MoSeTe (R3m); SevenNet-0+D3(BJ) (machine-learned potential); polycrystalline shear modulus in the Voigt-Reuss-Hill approximation 19.00 GPa; Hill-averaged Young's modulus 50.92 GPa; single-crystal elastic constant C11 115.7 GPa; single-crystal elastic constant C12 67.77 GPa; single-crystal elastic constant C13 20.45 GPa; single-crystal elastic constant C33 66.99 GPa
cubic perovskite SnCaO3 (Pm-3m); DFT-r2SCAN; polycrystalline shear modulus in the Voigt-Reuss-Hill approximation 95.96 GPa; Hill-averaged Young's modulus 242.9 GPa; single-crystal elastic constant C11 342.1 GPa; single-crystal elastic constant C12 88.11 GPa; single-crystal elastic constant C44 79.47 GPa; νH 0.266; vs measured: SnCaO3 (Pnma): shear modulus 88 GPa (powder, ultrasonic interferometry)
GaIn3TeSe3 (Cm), nanosheet, 1-layer slab; PBEsol+D3(BJ) (remark: doubtful: it includes the strain energy of another functional's geometry); E_form -0.28 eV per atom
Bi2O2Se (I4/mmm), V(O)^{0}, supercell size: 25 atoms; DFT (LDA); calculated E_LUMO − E_HOMO 0.487 eV
alpha-PbO2-type SnO2 (Pbcn), Sb substituting for Sn, 1 in 8; DFT-PBE (remark: doubtful); ΔE_sub 1.23 eV
PbSeO3 (P21/m), (001) surface, 12.8 Å film; HSE06@PBE; VBM depth below vacuum 6.75 eV
MoSeS (P-3m1), nanosheet, 1-layer slab; PW91 (remark: doubtful); electron affinity χ 3.55 eV
Sn2WMoS8 (Pmm2), Al substituting for Sn (site 1 of 2), 1 in 4; PET-OMat-S (machine-learned potential) (remark: doubtful: it includes the strain energy of another functional's geometry); ΔE_sub -1.68 eV
Ti2N2O (Cmc21), (1 1 0) surface plane, 10.3 Å slab; DFT-PBEsol; VBM depth below vacuum 4.74 eV
NbWO4 (Cmmm), (0 1 0) surface plane, 10.6 Å slab; optB88-vdW; WF 4.75 eV
Nb2TaN3 (P-6m2), V(Nb)^{0}, (0001)-oriented, in-plane biaxial strain of +1.5%, supercell size 24 atoms; DFT-PBEsol; density of states within about 0.4 eV of the Fermi energy 0.298 states/eV per atom
TiSi2, (010) thin film, thickness ≈ 10 Å; DFT-PBE; density of states within about 0.2 eV of the Fermi energy 0.543 states/eV per atom
CaCl2 (Fm-3m), (1 1 1) surface plane, 7.6 Å slab; DFT-PBEsol; E_surf 0.19 J/m^2
NbV, (010) film, about 14 Å thick ({110} on the underlying cubic axes), with Ti for the outermost V; DFT-PBE; density of states within about 0.2 eV of the Fermi energy 1.553 states/eV per atom
alpha-NaFeO2-type BiKS2, (11-20) surface plane, 12.3 Å slab; r2SCAN+rVV10 (remark: doubtful: it includes the strain energy of another functional's geometry); E_surf 0.50 J/m^2
ordered Zr0.25Ti0.75N (C2/m), (0 1 0) surface plane, 7.6 Å slab; PET-OMAD-S (machine-learned potential); E_surf 2.90 J/m^2
fluorite-type CoSi2, (1 1 1) surface plane, 15.3 Å slab; AM05 (remark: doubtful: it includes the strain energy of another functional's geometry); E_surf 1.78 J/m^2
PdWSi (Pnma), (0 0 1) surface plane, 3.7 Å slab; DFT-PBE; WF 4.36 eV
PtNa2H6 (Fm-3m), (1 1 1) surface plane, 12.5 Å slab; DFT (LDA); electron affinity χ 2.41 eV
B6C3SeS2, nanosheet; PBE+D3(BJ); calculated widest DOS gap near the Fermi level EF 1.204 eV; calculated E_LUMO − E_HOMO 1.204 eV
Sn3GeSi2 (Imm2), (0 1 0) surface plane, hydrogen-terminated film, 8.6 Å thick; PBE+D3(BJ) (remark: doubtful: it includes the strain energy of another functional's geometry); surface energy referenced to the bulk and molecular H2 0.472 J/m^2
BaPd2SbBi (Pmm2); DFT-PBE; volume per atom 26.1 Å^3/atom
HfZrS4 (P2/m), sheet, 2 layers; PBE+D3(BJ); energy of cleavage 0.42 J/m^2
Sc2Ge2S5 (P-3m1), nanosheet, 1-layer slab; vdW-DF-cx; VBM depth below vacuum 5.99 eV
NbYO4 (P2/c); DFT-PBE; electron effective mass m* 1.91 m0
hexagonal Na3P (P63/mmc), (0001) surface, 8.8 Å film; DFT-r2SCAN; calculated energy band gap 0.91 eV
InScYN3 (I4mm), (1 1 0) surface plane, 9.4 Å slab; DFT-PBEsol; E_surf 0.97 J/m^2
Ni2PtFe (Pmmm), (1 1 0) surface plane, 4.1 Å slab; DFT (LDA); E_surf 2.23 J/m^2
InN, (10-10) surface plane, 15.3 Å slab; HSEsol; calculated energy band gap 0.81 eV; vs measured: bulk InN (P63mc): band gap 0.7 eV (300 K, direct)
TaWN2 (Imm2), (100) surface, 8.7 Å film; DFT-PBEsol; density of states within about 0.2 eV of the Fermi energy 0.357 states/eV per atom
C (R-3m), P(C), doped with 1.85% phosphorus and biaxially strained by +0.5% in the (111) plane; DFT-PBEsol; a-axis length 2.528 angstrom; c-axis lattice parameter 6.214 angstrom; mean dopant–neighbour distance over the 4 closest atoms 1.699 angstrom; relative change in volume per atom 1.109 %
GeIn2Te4 (R3m), nanosheet, 1-layer slab; DFT (LDA); E_form -0.19 eV per atom